First-principles data

Crystal	Space group	System	experimental value	Method	Result
LuSF	#166	-	volume 18.72 Å³/atom (diffraction)	HSE	atomic volume 18.6 A^3/atom
BaPdAl	#109	-	-	r²SCAN	atomic volume 27.6 A^3/atom
CdTe: CdTe with 1 In and 1 P added, and 1 Cd and 2 Te removed, in charge state −2, structure a5870c	-	-	-	PBEsol	energy relative to the starting structure 0.26 eV
BaSc<sub>3</sub>Sb	#139	-	-	r2SCAN+rVV10	enthalpy of formation -0.55 eV per atom
Sr<sub>3</sub>Be<sub>4</sub>N<sub>4</sub>Te	#140	-	-	an optimally tuned hybrid with spin-orbit coupling	calculated E<sub>gap</sub> 2.53 eV
Hg2PCl2	C2/m	-	-	r²SCAN	enthalpy of formation -0.59 eV per atom
AlN: AlN with 3 H added, in charge state +1, structure 9217a6	-	-	-	PBEsol	energy relative to the starting structure -0.30 eV
Pd–AlP–GaP(110) heterostructure with 1 atomic planes of AlP	-	-	-	PBE	electron barrier height 1.65 eV; log₁₀ D(E<sub>midgap</sub>) 14.20 per eV and cm²; work of separation 1.68 J m⁻²; pinning parameter S 0.11
Hf<sub>5</sub>GaSn<sub>3</sub>	#193	-	-	r²SCAN	enthalpy of formation -0.53 eV per atom
cubic GaN:Mg (N_Mg = 10^17.5 cm⁻³, T<sub>growth</sub> = 1200 °C, anion share = 1)	-	-	-	r2SCAN	Fermi energy ε<sub>F</sub> at a temperature of 300 K 0.159 eV
Ta2CS	P63/mmc	-	-	r2SCAN+rVV10	theoretical density 12.46 g/cm3; formation energy ΔE<sub>cp</sub> relative to the most competing phases 109 meV atom⁻¹; E<sub>coh</sub> 7.71 eV per atom; D(E<sub>F</sub>) 0.37 per eV per atom
Lu<sub>3</sub>HfN<sub>4</sub>	#221	-	-	GGA-PBE	magnetic moment per atom 0.00 μB per atom
Tb<sub>2</sub>W<sub>2</sub>Ge<sub>2</sub>C	#12	-	-	GGA-PBEsol	theoretical density 11.25 g/cm3; D(E<sub>F</sub>) 0.29 per eV per atom
TiC/HfO<sub>2</sub> (1.8 nm)/SiO<sub>2</sub> (0.7 nm) stack with 1 Sc in the cap plane, 3 N in the O plane and 4 Hf in the contact plane	-	-	-	r2SCAN	gate voltage at threshold -0.104 V; log10(J<sub>G</sub>) -2.17 A/cm²; channel sheet charge density 12.9 10¹²/cm²; WF_eff 4.10 eV
NaIr<sub>2</sub>B<sub>2</sub>	#139	-	-	r²SCAN	magnetic moment per atom 0.00 μB per atom
CsAs4O6Cl	P6/mmm	(0001) surface	-	HSE06, with the vacuum from r2SCAN+rVV10	ionisation energy calculated with HSE06 7.15 eV; HSE06 electron affinity of the most stable surface 2.35 eV
TlIO4	I41/a	-	-	HSE	calculated E<sub>g</sub>^dir 3.08 eV
CsLa2Au3Ge3	P-6m2	-	-	GGA-PBE	magnetic moment per atom 0.00 μB per atom
Dy<sub>3</sub>Ni<sub>2</sub>IrZn<sub>3</sub>	#189	-	-	r²SCAN	enthalpy of formation -0.53 eV per atom
Cs<sub>3</sub>Gd(PO<sub>4</sub>)<sub>2</sub>	#4	-	volume 19.30 Å³/atom (296 K, diffraction)	r²SCAN	atomic volume 19.5 A^3/atom
KYTe<sub>2</sub>	#166	-	-	r2SCAN+rVV10	theoretical density 4.54 g/cm3; formation energy ΔE<sub>cp</sub> relative to the most competing phases -161 meV atom⁻¹; E<sub>coh</sub> 4.22 eV per atom
Hf<sub>2</sub>Se	#164	-	-	r2SCAN+rVV10	enthalpy of formation -0.93 eV per atom
WOSe<sub>2</sub>	#127	-	-	r2SCAN+rVV10	magnetic moment per atom 0.00 μB per atom
MgAu<sub>2</sub>Ga	#194	-	-	r²SCAN	magnetic moment per atom 0.00 μB per atom